formula  symmetry  experimental value  method  result
HgCdSBr  Cmmm, No. 65  HgCdSBr (orthorhombic): band gap = 2.41 eV  AM05  computed band-gap energy 0.0 eV
rhombohedral TiF3  R-3c, No. 167  -  vdW-DF2  site-resolved spin magnetic moment of Ti 0.73 Bohr magnetons
FeO  Fm-3m  ordered moment = 4.03 μB (for Fe, for the composition Fe₀.₉₉O, at 8 K, by neutron diffraction, on a powder)  rev-vdW-DF2  site-resolved spin magnetic moment of Fe 3.32 Bohr magnetons
Cr2SiO4  Fddd, No. 70  -  revPBE  site-resolved spin magnetic moment of Cr 2.75 Bohr magnetons